When tetragonal LaTiPt2Zn in I-4m2 is calculated with OFR2, the theoretical band gap is 0.00 eV.
When tetragonal YCoGe in P4/nmm is calculated with HSE12s, the theoretical band gap is 0.00 eV. In experiments on YCoGe (Pnma), the band gap is 0 eV (a metal, no gap).
We ran LC-ωPBE on rhombohedral As2S2Te in R3m and found that its theoretical band gap is 5.31 eV.
When rhombohedral CaAl2TiO6 in R-3 is calculated with hybrid DFT (HSE06), the theoretical band gap is 5.06 eV.